Crystal, Symmetry, Case, Theory, Remark, Result, expt.
GeSb2Te4, R-3m, -, PBEsol, -, DOS within ~0.2 eV of EF 0.328 states/eV per atom, -
NaLaPb2O6, I-42m, -, MACE-MPA-0 (machine-learned potential), -, atomic volume 14.9 Å3/atom, -
beta′-AgZn, Pm-3m, -, LDA, -, DOS within ~0.2 eV of EF 0.235 states/eV per atom; average Fermi velocity 14.27 10⁵ m/s, -
AuSbPBr, P3m1, at a pressure of 1 GPa, PBE+D3(BJ), -, atomic volume 24.8 Å3/atom, -
Mg2ZnO3, I4/mmm, -1.6% biaxial strain in the (001) plane, PBEsol, -, effective mass of electrons 0.29 m₀, -
Z phase (NbCrN), -, +1.2% (001) biaxial strain, PBE, -, atomic volume 11.4 Å3/atom, unstrained NbCrN (P4/nmm): volume = 11.36 Å³/atom (diffraction)
CdCO3, R-3c, constrained to the ZnCO3 lattice, PBEsol, -, theoretical lowest direct bandgap 4.331 eV, -
Ti3Pt3Ge2Si, C2221, -, PBE, -, formation energy -0.88 eV/atom, -
CoNi4Si10, R-3m, +1.5% uniaxial strain along [0001], rev-vdW-DF2, -, theoretical electronic band gap 0.00 eV, -
Ga8P3NAs4, R3m, -, MACE-MPA-0 (machine-learned potential), -, incompressibility 74 GPa, -
AgInCuSn, Pm, +2.4% (001) biaxial strain, PBEsol, doubtful, average in-plane stress (σxx + σyy)/2 (tensile > 0) 1.989 GPa, -
ordered ZnS0.5Se0.5, Ima2, -, HSE06@PBE, -, theoretical electronic band gap 2.46 eV, -
VNbC2, P-6m2, -1.5% (0001) biaxial strain, PBE, -, out-of-plane strain normal to (0001) 0.568 %, -
Ge2SbGaTe5, P3m1, +2% biaxial strain in the (0001) plane, PBE+rVV10L, -, ΔE vs. the undeformed cell 4.323 meV atom⁻¹; average in-plane stress (σxx + σyy)/2 (tensile > 0) 1.239 GPa, -
FeCoC2O6, R-3, -1.6% (0001) biaxial strain, LDA, -, atomic volume 8.7 Å3/atom, -
Sr2SeSO2, R3m, -, r²SCAN, doubtful: it includes the strain energy of another functional's geometry, formation energy -1.91 eV/atom, -
Ta2O5, Cmmm, -1% (001) biaxial strain, HSE06@PBE, -, theoretical electronic band gap 3.99 eV, unstrained Ta2O5 (phase not stated): band gap = 4.0 eV
ordered Hf0.75Zr0.25Se2, P-4m2, -, SevenNet-0 (machine-learned potential), without LO-TO splitting, maximum zone-center phonon frequency (no LO-TO splitting) 188 cm⁻¹, -
AlNiCu, P3m1, -, EAM (force field), doubtful: it relaxed to a cell whose proportions differ from the given one's by over 8%, VRH shear modulus G 24.66 GPa; modulus of elasticity (Hill average) 65.90 GPa; second-order elastic constant C11 109.6 GPa; second-order elastic constant C12 48.84 GPa; second-order elastic constant C13 38.91 GPa; second-order elastic constant C33 131.1 GPa, -
Pt3NiTe4, R3m, -, PBE, doubtful: it includes the strain energy of another functional's geometry, formation energy -0.20 eV/atom, -
Sr2TiTaO6, P4/mmm, -, optB88-vdW, -, formation energy -3.51 eV/atom, -
Nb3VC4, Pm-3m, -, PBEsol, doubtful, formation energy -0.56 eV/atom, -
Zr6CN3, R3, uniaxial strain ∥ [0001]: +2.25%, r²SCAN, -, average transverse strain -0.521 %, -
Sn3GeSi2N8, Pm, -1.5% (010) biaxial strain, PET-OMat-S+D3(BJ) (machine-learned potential), -, ΔE vs. the undeformed cell 5.195 meV atom⁻¹; average in-plane stress (σxx + σyy)/2 (tensile > 0) -4.302 GPa, -